When orthorhombic CoFeMn2 (Pmmm) (+0.5% biaxial strain in the (001) plane) is calculated with DFT (r2SCAN), the theoretical band gap is 0.00 eV.

We ran mBJ on orthorhombic TiHf2O6 (Immm) and found that its theoretical band gap is 2.98 eV.

When trigonal Ga3InN4 (P3m1) is calculated with DFT (PBEsol), the theoretical band gap is 0.49 eV. When Ga3InN4 (alloy, P63mc) is measured, the band gap is 2.55 eV (film, 105 nm, 295 K, optical transmission).

We ran DFT (LDA) on 3R-TaSe2 (R3m) (started as R3m (form 1)) and found that its theoretical band gap is 0.00 eV. In experiments on it, the band gap is 0 eV (a metal, no gap).